At the PET-OMat-S (machine-learned potential) level, ordered Sn0.0625Ge0.0625Si0.875 in P-42m, #111 (remark: without LO-TO splitting) shows a highest zone-center phonon frequency of 486 cm⁻¹. According to PBEsol+D3(BJ), CdF2 in P3121 has a formation energy of -2.1 eV per atom. When CdF2 (Fm-3m) is measured, the formation enthalpy is -700.4 kJ/mol (298 K, fluorine bomb calorimetry). At the DFT-r2SCAN level, CSi9 in I-4, #82 shows a volume of 18 Å³ per atom. At the DFT-PBEsol level, 10H-SiC in P3m1, #156 ((0001) biaxial strain, ε = +2.4%) (remark: without LO-TO splitting) shows a highest zone-center phonon frequency of 920 cm⁻¹. As measured, unstrained SiC (3-layer polytype, F-43m) has a highest zone-centre phonon of 795 cm⁻¹ (Raman). According to DFT-r2SCAN, ordered CuGa0.5Al0.5O2 in P-3m1, #164 (-3% biaxial (0001) strain at constant perpendicular cell length) has a mean electron effective mass of 0.58 electron masses. According to DFT-r2SCAN, MnZn2VF10 in P21/c has a net magnetic moment of 0.4 μB per atom. According to DFT-PBE, ordered Sn0.5Si0.5O2 in Cmmm, #65 (ε_[100] = +1%, uniaxial) (remark: without LO-TO splitting) has a highest zone-center phonon frequency of 794 cm⁻¹. At the GW (G0W0 from PBE) level, ZrPtS4 in P2/m, #10 shows a computed smallest direct gap of 1.339 eV. According to DFT-PBE, Y2GeSiO7 in Cm (+3% uniaxial strain along [001], other dimensions held) has a mean electron effective mass of 0.50 electron masses. According to DFT-PBE, ScGaO3 in R3c, #161 ((0001) biaxial strain, ε = -2%) has a computed smallest direct gap of 3.695 eV. At the PBE+U level, CsNiGeO4 in P63 shows a largest spin moment on one atom of 2.110 μB. According to DFT-PBE, Al4N3As in Pmm2, #25 has a formation energy of -0.9 eV per atom. At the rigid-ion Morse (force field) level, Ba2CaTi3O9 in Amm2, #38 ((001) biaxial strain, ε = +0.75%) (remark: doubtful) shows a volume of 12 Å³ per atom. At the SevenNet-l3i5 (machine-learned potential) level, anti-K2NiF4-type Sr4Sb2O shows an elastic constant C44 of 15.89 GPa, a Poisson's ratio (Hill average) of 0.289, a longitudinal speed of sound in a polycrystal of 3.656 km/s, a transverse speed of sound in a polycrystal of 1.990 km/s and an elastic Debye temperature of 210.1 K. At the DFT-r2SCAN level, hexagonal WO3 in P6/mmm, #191 shows a volume of 15 Å³ per atom. In experiments on WO3 (P6/mmm), the volume is 14.99 Å³/atom (diffraction). At the DFT-PBEsol level, TaNbN2 in P-6m2 shows a formation energy of -1.3 eV per atom.